First-principles data

We ran PBEsol+DMFT on ordered Zr0.5Ti0.5C (P4/mmm) and found that its largest lasting moment of a d shell in the paramagnet is 0.050 μB, its largest instantaneous moment of a d shell is 1.484 μB and its mass enhancement of the quasiparticles is 1.025. When Cs3NaS (Pm-3m) is calculated with r2SCAN meta-GGA, the volume is 65 Å³/atom. When Cd2HgSTe3Zn (Amm2) is calculated with r2SCAN meta-GGA, the highest zone-centre vibration of the computed cell is 238.5 cm⁻¹ and the energy of mixing from Cd3ZnSTe3 and Hg3ZnSTe3 in the Amm2 structure is -6.816 meV/atom. When wurtzite BeSe (P63mc) (+1.5% shear strain between [1-100] and [11-20]) is calculated with DFT (PBEsol), the energy relative to the unstrained cell is 0.628 meV/atom and the shear stress is 0.803 GPa. When AsAuK2 (Cmcm) is calculated with DFT (PBEsol), the bulk modulus is 23 GPa. In experiments on BN (F-43m), the highest zone-centre phonon is 1056 cm⁻¹ (zinc blende (cubic), Raman scattering). When BN (boron nitride) (F-43m) is calculated with r2SCAN meta-GGA (remark: without LO-TO splitting), the top optical phonon is 1043 cm-1. We ran HSE12 on Mg2Pd3Zn (P4/mmm) and found that its lowest optical phonon at the zone centre (negative if imaginary) is 80.60 cm⁻¹. When NiSiSr (P4/nmm) is calculated with r2SCAN meta-GGA (remark: without LO-TO splitting), the top optical phonon is 359 cm-1. We ran r2SCAN meta-GGA on hcp elemental rhodium (P63/mmc) (pressurized to 8 GPa) and found that its resistivity times mean free path, ρλ (along c) is 2.643 10⁻¹⁶ Ω m². When Pt4Ru2Sc5Zr (I4/mmm) is calculated with rev-vdW-DF2, the calculated band gap is 0.0 eV. When AlSnY6 (P4/mmm) (in the unit cell of Sc6AlSn) is calculated with r2SCAN meta-GGA, the density of states within about 0.2 eV of the Fermi level is 0.958 states/eV per atom. We ran GW (G₀W₀@HSE06) on OsRuSb4 (P2/m) and found that its calculated band gap is 0.8 eV. We ran PBEsol on HSE06 bands + spin-orbit coupling on C2SiTi (R3m) (ε_[0001] = -1%, uniaxial) (remark: doubtful) and found that its electron mobility at 300 K (mean over directions) is 83.74 cm²/(V s), its electron mobility at 300 K (along the stress) is 72.10 cm²/(V s) and its electron mobility at 300 K (across the stress, on average) is 89.57 cm²/(V s). We ran rVV10 on ReNCl4 (rhenium nitride tetrachloride) (I4) (pressurized to 2 GPa) (remark: without LO-TO splitting) and found that its top optical phonon is 976 cm-1. When HfIrSi2 (Pmn21) is calculated with DFT (PBEsol) (remark: without LO-TO splitting), the top optical phonon is 404 cm-1. We ran HSE06 hybrid DFT on Sc3AlSi2 (Immm) and found that its energy of formation is -0.8 eV/atom. We ran BEEF-vdW on BaHfIrAl (F-43m) and found that its lowest optical phonon at the zone centre (negative if imaginary) is 85.50 cm⁻¹, its onset of strong absorption (10 per μm) is 0.795 eV, its reflectance at 589 nm is 65.05 %, its refractive index at 589 nm is 3.716, its extinction coefficient at 589 nm is 4.504 and its refractive index at 193 nm is 1.244. When HgPb2Se6Sn3 (C2/m) (-3% [010] uniaxial strain, lateral dimensions fixed) is calculated with r2SCAN meta-GGA, the mean distance to the nearest neighbour is 2.818 Å and the shortest distance from Sn to its first shell of neighbours is 2.736 Å. We ran DFT (PBEsol) on ordered Mg0.5Zn0.5S (Pna21) (remark: without LO-TO splitting) and found that its top optical phonon is 358 cm-1. We ran HSE06 hybrid DFT on Ca2Li3 (P-3m1) and found that its density of states within about 0.2 eV of the Fermi level is 0.448 states/eV per atom. We ran r2SCAN+SOC on Ge3SiSn2 (Cm) and found that its density of states within about 0.2 eV of the Fermi level is 0.011 states/eV per atom. We ran HSE06 hybrid DFT on CoPt2Ni2 (I4mm) and found that its density of states within about 0.2 eV of the Fermi level is 0.378 states/eV per atom, its spin polarisation near the Fermi level is -40.20 % and its largest spin moment on one atom is 2.169 μB. When HfO7Si2Sr (Cmcm) is calculated with SevenNet-l3i5+D3(BJ) (machine-learned potential), the lowest optical phonon at the zone centre (negative if imaginary) is 57.70 cm⁻¹. When Ba6Na2CdIn3 (Immm) is calculated with r2SCAN meta-GGA (remark: doubtful: it includes the strain energy of another functional's geometry), the energy of mixing from Ba2CdIn and Ba2NaIn in the Fm-3m structure is -8.711 meV/atom.